First-principles data

[RPA@r²SCAN] NaScBi2O6 (R3): formation energy from the elements = -1.90 eV per atom
[PBEsol] Al2Cu2Pd2TiHf (P-4m2): mean atomic volume = 14.7 A^3/atom
[PBEsol] Ga3Mg6SiGe2 (C2): polycrystalline P-wave velocity = 4.979 km/s, polycrystalline transverse sound velocity = 2.667 km/s, ΘD (elastic) = 329.9 K
[PBEsol] GaInLi2Se4 (I-4): minimum optical phonon frequency ω_min at the Γ point (imaginary modes negative) = 61.56 cm⁻¹, ⟨ε∞⟩ = 6.035, orientationally averaged refractive index in the long-wavelength limit = 2.457, refractive index difference ne − no = 0.092
[PBE0] LaBa2SbO6 (Fm-3m): computed Eg (direct) = 6.634 eV
[rVV10] RuSe2 (C2/m), +2.4% shear strain between [001] and [010] (remark: doubtful: the gap is so narrow that the bands may be crossed or inverted): computed Eg (direct) = 0.080 eV
[optB88-vdW] Ga6AuLa (P4/mmm), at 5 GPa: density of electronic states g(E) within roughly 0.2 eV on either side of the Fermi level = 0.276 states/eV per atom
[HSE06] CuCo3MnZr (R3m): density of electronic states g(E) within roughly 0.4 eV on either side of the Fermi level = 0.399 states/eV per atom, spin polarization ratio near the Fermi energy = -3.66 %, highest spin magnetic moment among all atomic sites = 3.850 μB
[HSE06+D3(BJ)] Hg6SeS5 (P1): computed band gap = 2.14 eV
[OFR2] TiMoN2 (Pmmn) (remark: doubtful: it includes the strain energy of another functional's geometry): formation energy from the elements = -1.28 eV per atom
[PBEsol] CoIn2 (P4/mmm): ρ0λ averaged over transport directions = 10.57 10⁻¹⁶ Ω m², ab-plane ρ × λ = 8.649 10⁻¹⁶ Ω m², ρ0λ along c = 19.05 10⁻¹⁶ Ω m², Hill-averaged Poisson ratio = 0.281, polycrystalline P-wave velocity = 4.536 km/s, polycrystalline transverse sound velocity = 2.504 km/s
[SevenNet-l3i5 (machine-learned potential)] MoNb7Ti4 (I4/mmm): formation energy from the elements = -0.01 eV per atom
[mBEEF] In4N2PAs (I-4): computed band gap = 0.00 eV
[PET-MAD-S 1.6 (machine-learned potential)] Li3NbTe4 (P-43m): formation energy from the elements = -0.82 eV per atom
[LDA] PtLa2S (R-3m), on the lattice of La2PtSe: density of electronic states g(E) within roughly 0.2 eV on either side of the Fermi level = 0.690 states/eV per atom, avg. Fermi velocity vF = 2.679 10⁵ m/s
[MN12-SX] TaZn2N3 (Cmc21): computed band gap = 3.57 eV; vs observed: TaZn2N3 (alloy, P63mc): band gap = 2.4 eV (film, UV-Vis absorption)